DFT results

crystal & symmetry & system & method & remark & result & measured \\
\hline
In2Si2O7 & C2/m & +1.6% uniaxial strain along [001], other dimensions held & r2SCAN & doubtful & reciprocal of the direction-averaged inverse hole effective mass 2.342 mₑ & - \\
MgO6Sc2Si & R-3, #148 & - & r2SCAN & - & cell volume per atom 9.8 A^3/atom & - \\
Cd3S2Te & Cm, #8 & +1.5% biaxial strain in the (001) plane & r2SCAN & - & cell volume per atom 28.9 A^3/atom & - \\
moschelite (mercurous iodide) & I4/mmm, #139 & at 0.5 GPa & r2SCAN+D4 & - & cell volume per atom 35.1 A^3/atom & HgI (I4/mmm) at ambient pressure: volume = 34.92 Å³/atom (150 K, diffraction) \\
Ni4PtRh5 & P3m1, #156 & -1.2% uniaxial strain along [0001] & PBEsol & - & average strain perpendicular to the loading direction 0.346 % & - \\
PuSe2 & P4/nmm & +0.5% biaxial strain in the (001) plane & PBEsol & - & computed bandgap 0.00 eV & - \\
BaFeLaNbO6 & I-4, #82 & - & MACE-MPA-0 (machine-learned potential) & - & lowest optical phonon frequency at Γ (imaginary shown as negative) -110.3 cm-1 & - \\
AgBaLaS3 & Cmcm, #63 & - & r2SCAN & - & ΔEf -1.95 eV/atom & - \\